Simulation summary

At the PET-OMAD-S+D3(BJ) (machine-learned potential) level, rhombohedral AgP₂BiSe₆ in R-3, no. 148 shows a volume of 23.0 Å³/atom. As measured, it has a volume of 25.30 Å³/atom (293 K, diffraction).